Q: What does r2SCAN give for BaYGa₃O₇ in No. 35?
A: The shear modulus G is 41.8 GPa, the modulus of elasticity is 110 GPa, the ν is 0.32, the crystal density is 5.27 g/cm³, the bulk modulus is 102 GPa and the A_U is 1.1.

Experiment gives GaP (F-43m) a shear modulus of 56.5 GPa, a Young's modulus of 140 GPa, a Poisson's ratio of 0.31 (single crystal) and a bulk modulus of 88.7 GPa. Experiment gives GaP (cubic -43m, F-43m) a density of 4130 kg/m³.
Q: What does r2SCAN give for GaP in No. 136?
A: The shear modulus G is 40.5 GPa, the modulus of elasticity is 104 GPa, the ν is 0.28, the crystal density is 3.91 g/cm³, the bulk modulus is 79.1 GPa and the A_U is 0.37.

As measured, V2N (P-31m) has a density of 5.99 g/cm³.
Q: What does r2SCAN give for V₂N in No. 60?
A: The shear modulus G is 155 GPa, the modulus of elasticity is 393 GPa, the ν is 0.27, the crystal density is 6.22 g/cm³, the bulk modulus is 284 GPa and the A_U is 0.04.

Q: What does r2SCAN give for YMn2Al2C in P4/mmm?
A: The shear modulus G is 75.5 GPa, the modulus of elasticity is 182 GPa, the ν is 0.21, the crystal density is 4.81 g/cm³, the bulk modulus is 103 GPa and the A_U is 0.05.

Task: estimate the r2SCAN+rVV10 result for InSnSbS in No. 160.
Answer: shear modulus G 16.5 GPa, modulus of elasticity 43.3 GPa, ν 0.31, crystal density 5.33 g/cm³, bulk modulus 36.1 GPa and A_U 3.1

Task: estimate the r2SCAN+rVV10 result for C₁₃H₁₈N₂O in No. 4.
Answer: shear modulus G 4.9 GPa, modulus of elasticity 12.7 GPa, ν 0.31, crystal density 1.25 g/cm³, bulk modulus 10.9 GPa and A_U 2.1

Experiment gives NpBr3 (P63/m) a density of 6.62 g/cm³ (α, hexagonal).
Task: estimate the r2SCAN+rVV10 result for NpBr₃ in No. 176.
Answer: shear modulus G 18.5 GPa, modulus of elasticity 47.3 GPa, ν 0.28, crystal density 6.65 g/cm³, bulk modulus 34.8 GPa and A_U 1.2

Q: What does r2SCAN+U give for KFe3(SeO4)2(OH)6 in R-3m?
A: The shear modulus G is 38.3 GPa, the modulus of elasticity is 92.9 GPa, the ν is 0.21, the crystal density is 3.54 g/cm³, the bulk modulus is 48.7 GPa and the A_U is 0.67.